Simulation summary

Within HSE06, CaGeO3 (space group I41/a) is found to have an atomic volume of 12 A^3/atom. Experiment gives CaGeO3 (Pnma) a volume of 10.32 Å³/atom (diffraction).

Br1 Cl3 Na2 Sn1 (space group Imm2, no. 44) was studied in r2SCAN, where its atomic volume equals 28 A^3/atom.

Within r2SCAN+rVV10, sodium sulfide (NaS2) (space group I-42d, no. 122) is found to have an atomic volume of 22 A^3/atom. In experiments on it, the volume is 22.62 Å³/atom (diffraction).

Within r2SCAN, α-Fe2O3 is found to have an atomic volume of 10 A^3/atom. Measurements on it find a volume of 10.06 Å³/atom (diffraction).

As1 Li1 Te2 (space group C2/m, no. 12) was studied in r2SCAN+rVV10, where its atomic volume equals 28 A^3/atom.

B1 Be1 C1 Li2 N1 (space group P-6m2, no. 187) was studied in r2SCAN, where its atomic volume equals 8 A^3/atom.

Ge1 Mn1 N2 (space group Pna21, no. 33) was studied in r2SCAN, where its atomic volume equals 12 A^3/atom.

the Ti-Nb-W-Zn compound Ti2Nb2W2Zn (space group I4/mmm, no. 139) was studied in r2SCAN, where its atomic volume equals 16 A^3/atom.